Calculated properties

Q: What does hybrid DFT (HSE06) give for cubic boron monoarsenide (-2.4% biaxial strain in the (111) plane)?
A: The calculated band gap E_g is 1.77 eV.
As measured, unstrained BAs (cubic (zinc blende), F-43m) has a band gap of 1.82 eV (single crystal, 300 K, UV-visible absorption).

Q: What does DFT-PBE give for rock-salt strontium monotelluride in Fm-3m, cubic?
A: The calculated band gap E_g is 1.65 eV.
When SrTe (Fm-3m) is measured, the smallest direct gap is 3.6 eV (optical spectroscopy).